Simulation summary

## Nb2BP (space group P63/mmc)
PET-OMAD-S (machine-learned potential) results
C44: 183.3 GPa
νH: 0.232
longitudinal sound speed in the polycrystalline material: 7.362 km s⁻¹
polycrystalline transverse sound velocity: 4.347 km s⁻¹
Debye temperature from elastic wave velocities: 597.0 K

## ordered Cd0.75Hg0.25Se0.5Te0.5 (space group P3m1, trigonal)
PET-OMat-S (machine-learned potential) results
C44: 12.60 GPa
νH: 0.336
longitudinal sound speed in the polycrystalline material: 3.087 km s⁻¹
polycrystalline transverse sound velocity: 1.534 km s⁻¹
Debye temperature from elastic wave velocities: 159.4 K

## Ga2In5Sb7 (space group R3m, rhombohedral)
PET-OMAD-S (machine-learned potential) results
C44: 19.21 GPa
νH: 0.284
Vickers hardness predicted by an empirical model: 3.220 GPa
longitudinal sound speed in the polycrystalline material: 3.538 km s⁻¹
polycrystalline transverse sound velocity: 1.942 km s⁻¹
Debye temperature from elastic wave velocities: 201.3 K

## SnTi2Sr3O9 (space group P-3m1, trigonal)
MACE-MPA-0 (machine-learned potential) results
C44: 98.10 GPa
νH: 0.252
longitudinal sound speed in the polycrystalline material: 7.314 km s⁻¹
polycrystalline transverse sound velocity: 4.212 km s⁻¹
Debye temperature from elastic wave velocities: 596.3 K

## TiYS (space group P4/nmm, tetragonal)
MACE-MPA-0 (machine-learned potential) results
C44: 43.88 GPa
νH: 0.253

## NiFe2Mn2 (space group I4mm, tetragonal)
SevenNet-0 (machine-learned potential) results
C44: 157.9 GPa
νH: 0.337
longitudinal sound speed in the polycrystalline material: 7.132 km s⁻¹
polycrystalline transverse sound velocity: 3.538 km s⁻¹
Debye temperature from elastic wave velocities: 532.7 K

## GaAu6Hf (space group P4/mmm, tetragonal)
PET-OMat-S (machine-learned potential) results
remark: doubtful: it relaxed to a cell whose proportions differ from the given one's by over 8%
C44: 25.53 GPa
νH: 0.460
longitudinal sound speed in the polycrystalline material: 2.775 km s⁻¹
polycrystalline transverse sound velocity: 0.759 km s⁻¹
Debye temperature from elastic wave velocities: 97.78 K

## SnRbAs (space group R3m, rhombohedral)
MACE-MPA-0 (machine-learned potential) results
C44: 12.25 GPa
νH: 0.240
longitudinal sound speed in the polycrystalline material: 3.124 km s⁻¹
polycrystalline transverse sound velocity: 1.828 km s⁻¹
Debye temperature from elastic wave velocities: 186.8 K

## ordered Cd0.2Zn0.8Te (space group R3m, rhombohedral)
Stillinger-Weber (force field) results
C44: 17.42 GPa
νH: 0.321
longitudinal sound speed in the polycrystalline material: 3.683 km s⁻¹
polycrystalline transverse sound velocity: 1.891 km s⁻¹
Debye temperature from elastic wave velocities: 204.2 K

## Y3HfZn4 (space group P4/mmm)
MACE-MPA-0 (machine-learned potential) results
C44: 43.69 GPa
νH: 0.290
longitudinal sound speed in the polycrystalline material: 3.730 km s⁻¹
polycrystalline transverse sound velocity: 2.028 km s⁻¹
Debye temperature from elastic wave velocities: 242.4 K

## VTi4TaC3 (space group P3m1, trigonal)
PET-OMat-S (machine-learned potential) results
C44: 18.87 GPa
νH: 0.356

## PbFe2Ti (space group Fm-3m, cubic)
PBEsol results
C44: 94.06 GPa
νH: 0.294
longitudinal sound speed in the polycrystalline material: 5.331 km s⁻¹
polycrystalline transverse sound velocity: 2.879 km s⁻¹
Debye temperature from elastic wave velocities: 398.2 K

## PtMo2Ti3 (space group P4/mmm, tetragonal)
EAM (force field) results
C44: 94.32 GPa
νH: 0.326
longitudinal sound speed in the polycrystalline material: 5.440 km s⁻¹
polycrystalline transverse sound velocity: 2.762 km s⁻¹
Debye temperature from elastic wave velocities: 362.6 K

## Ta3Cu (space group P4/mmm)
PET-OMat-S (machine-learned potential) results
C44: 66.57 GPa
νH: 0.358
longitudinal sound speed in the polycrystalline material: 4.133 km s⁻¹
polycrystalline transverse sound velocity: 1.946 km s⁻¹
Debye temperature from elastic wave velocities: 255.1 K

## Sn3BaO4 (space group P-62c, hexagonal)
MACE-MPA-0 (machine-learned potential) results
C44: 29.05 GPa
νH: 0.299
longitudinal sound speed in the polycrystalline material: 3.361 km s⁻¹
polycrystalline transverse sound velocity: 1.798 km s⁻¹
Debye temperature from elastic wave velocities: 220.0 K

## Te (space group P3121), at 2 GPa
PBEsol results
C44: 58.37 GPa
νH: 0.257
longitudinal sound speed in the polycrystalline material: 3.597 km s⁻¹
polycrystalline transverse sound velocity: 2.058 km s⁻¹
Debye temperature from elastic wave velocities: 217.9 K
experiment: Te (P3121) at ambient pressure: C44 = 32.7 GPa (single crystal), longitudinal speed of sound = 2610 m/s, Debye temperature = 153 K (low-temperature value); Te (P3221) at ambient pressure: transverse speed of sound = 1.41 km/s (polycrystal, 98% dense, ultrasonic pulse-echo); Te (hexagonal, P3121) at ambient pressure: Poisson's ratio = 0.33

## IrNbTaHf (space group F-43m, cubic)
PBEsol results
C44: 78.87 GPa
νH: 0.323
longitudinal sound speed in the polycrystalline material: 4.610 km s⁻¹
polycrystalline transverse sound velocity: 2.356 km s⁻¹
Debye temperature from elastic wave velocities: 306.1 K

## Ba2Zn (space group I4/mcm)
PET-MAD-S 1.6 (machine-learned potential) results
C44: 7.41 GPa
νH: 0.269
longitudinal sound speed in the polycrystalline material: 2.556 km s⁻¹
polycrystalline transverse sound velocity: 1.438 km s⁻¹
Debye temperature from elastic wave velocities: 135.5 K

## RhRuSr2Si2 (space group P-4m2, tetragonal)
PET-MAD-S 1.6 (machine-learned potential) results
C44: 32.10 GPa
νH: 0.174
longitudinal sound speed in the polycrystalline material: 4.570 km s⁻¹
polycrystalline transverse sound velocity: 2.870 km s⁻¹
Debye temperature from elastic wave velocities: 330.7 K

## ZnSr2 (space group I4/mmm, tetragonal)
SevenNet-l3i5 (machine-learned potential) results
C44: 9.94 GPa
νH: 0.254
longitudinal sound speed in the polycrystalline material: 3.276 km s⁻¹
polycrystalline transverse sound velocity: 1.881 km s⁻¹
Debye temperature from elastic wave velocities: 183.1 K

## CdHgBe4S6 (space group P3m1)
PET-OMat-S (machine-learned potential) results
C44: 11.42 GPa
νH: 0.346
longitudinal sound speed in the polycrystalline material: 4.967 km s⁻¹
polycrystalline transverse sound velocity: 2.409 km s⁻¹
Debye temperature from elastic wave velocities: 307.4 K

## Na3HCl2 (space group P-3m1)
PET-MAD-S 1.6+D3(BJ) (machine-learned potential) results
C44: 18.94 GPa
νH: 0.227
longitudinal sound speed in the polycrystalline material: 4.741 km s⁻¹
polycrystalline transverse sound velocity: 2.819 km s⁻¹
Debye temperature from elastic wave velocities: 347.0 K

## SbInF6 (space group R-3, rhombohedral)
PET-MAD-S 1.6+D3(BJ) (machine-learned potential) results
C44: 32.51 GPa
νH: 0.189
longitudinal sound speed in the polycrystalline material: 3.064 km s⁻¹
polycrystalline transverse sound velocity: 1.898 km s⁻¹
Debye temperature from elastic wave velocities: 251.0 K

## Sr2AuAs (space group R3m)
MACE-MPA-0 (machine-learned potential) results
C44: 12.27 GPa
νH: 0.335
longitudinal sound speed in the polycrystalline material: 3.002 km s⁻¹
polycrystalline transverse sound velocity: 1.496 km s⁻¹
Debye temperature from elastic wave velocities: 155.6 K

## Al3Ni2Sr (space group P6/mmm, hexagonal)
SevenNet-l3i5 (machine-learned potential) results
C44: 53.39 GPa
νH: 0.323
longitudinal sound speed in the polycrystalline material: 5.311 km s⁻¹
polycrystalline transverse sound velocity: 2.714 km s⁻¹
Debye temperature from elastic wave velocities: 349.5 K

## GaTaHfC (space group P-3m1, trigonal)
PET-OMAD-S (machine-learned potential) results
C44: 119.8 GPa
νH: 0.242
longitudinal sound speed in the polycrystalline material: 4.846 km s⁻¹
polycrystalline transverse sound velocity: 2.828 km s⁻¹
Debye temperature from elastic wave velocities: 379.3 K

## Ir2Si (space group Fm-3m, cubic)
r2SCAN results
C44: 40.49 GPa
νH: 0.379
longitudinal sound speed in the polycrystalline material: 4.895 km s⁻¹
polycrystalline transverse sound velocity: 2.158 km s⁻¹
Debye temperature from elastic wave velocities: 296.0 K

## CdBaO2 (space group P3_121, trigonal)
PBEsol results
C44: 17.04 GPa
highest Γ-point phonon frequency of the simulation cell: 538.3 cm-1
νH: 0.393
longitudinal sound speed in the polycrystalline material: 4.030 km s⁻¹
polycrystalline transverse sound velocity: 1.692 km s⁻¹
Debye temperature from elastic wave velocities: 212.8 K

## Ga2PdRu (space group Fm-3m, cubic)
PBEsol results
C44: 80.34 GPa
direction-averaged Drude plasma frequency: 5.347 eV
direction-averaged ρλ: 12.17 10⁻¹⁶ Ω m²
νH: 0.363
longitudinal sound speed in the polycrystalline material: 5.119 km s⁻¹
polycrystalline transverse sound velocity: 2.371 km s⁻¹

## Zn2AgHf (space group F-43m, cubic)
PBEsol results
C44: 50.75 GPa
direction-averaged Drude plasma frequency: 5.402 eV
direction-averaged ρλ: 12.33 10⁻¹⁶ Ω m²
νH: 0.397

## CoMnTiHf (space group P4mm, tetragonal)
PET-OMat-S (machine-learned potential) results
C44: 52.69 GPa
νH: 0.323
longitudinal sound speed in the polycrystalline material: 5.079 km s⁻¹
polycrystalline transverse sound velocity: 2.595 km s⁻¹
Debye temperature from elastic wave velocities: 356.1 K

## In3Rh2Sc3 (space group P-62m, hexagonal)
PET-OMAD-S (machine-learned potential) results
C44: 59.67 GPa
νH: 0.279
longitudinal sound speed in the polycrystalline material: 4.719 km s⁻¹
polycrystalline transverse sound velocity: 2.611 km s⁻¹
Debye temperature from elastic wave velocities: 323.5 K